Simulation summary

* Ir₂NiCu₂Al₅ (Cm), (010) biaxial strain, ε = -3%: DFT (r2SCAN) density of states within about 0.2 eV of the Fermi level 0.358 states/eV per atom, energy relative to the unstrained cell 26.01 meV/atom, mean in-plane stress, positive in tension -10.50 GPa
* PbHg3TeSe3 (Cm): DFT (PBEsol) mean electron effective mass 0.17 electron masses
* antiperovskite Li₃SeH, (111) biaxial strain, ε = +0.5%: PET-OMat-S+D3(BJ) (machine-learned potential) volume 11.3 Å³ per atom
* MgGaF₅ (C2/c), (100) biaxial strain, ε = -2.4%: GW (G₀W₀@HSE06) theoretical smallest direct gap 10.80 eV
* Cu₂CdSnSe₃Te (Ama2): BEEF-vdW (remark: doubtful: it includes the strain energy of another functional's geometry) formation energy -0.31 eV per atom
* CBrN (I4mm): rVV10 volume 25.0 Å³ per atom
* SrTiV₂O₈ (P3̄m1), (112̄0) biaxial strain, ε = +2.4%: hybrid DFT (HSE06) volume 15.1 Å³ per atom
* C₈O₄Se₂ (Pnnm): revM11 theoretical band gap 7.17 eV
* BaSr₂Ti₃O₉ (P4/mmm), (100) biaxial strain, ε = +1%: PET-OMAD-S (machine-learned potential) energy relative to the unstrained cell 2.541 meV/atom, mean in-plane stress, positive in tension 3.333 GPa
* Ag₅Cu₂Au (P1): DFT (PBEsol) density of states within about 0.4 eV of the Fermi level 0.282 states/eV per atom, energy relative to the Pmm2 order 13.03 meV/atom
* TiWPtSi3 (Amm2): DFT (PBEsol) density of states within about 0.2 eV of the Fermi level 0.583 states/eV per atom
* TaS₂ (R3m), P = 6 GPa: r²SCAN+rVV10 volume 17.8 Å³ per atom [expt.: TaS2 (Fmm2) at ambient pressure: volume 35.06 Å³/atom (diffraction)]
* In₄NAsP₂ (P3m1): DFT (r2SCAN) volume 23.7 Å³ per atom
* Sc3YN2 (P63/mmc), +1.2% biaxial strain in the (0001) plane: PET-MAD-S 1.6 (machine-learned potential) volume 17.1 Å³ per atom
* C28H24N2O4Te4 (P-1): DD-r²SCANH theoretical band gap 2.15 eV
* Mo3Co4Sn2 (P-3m1), +1.12% shear strain between [1-100] and [0001]: WC net magnetic moment 0.66 μB per atom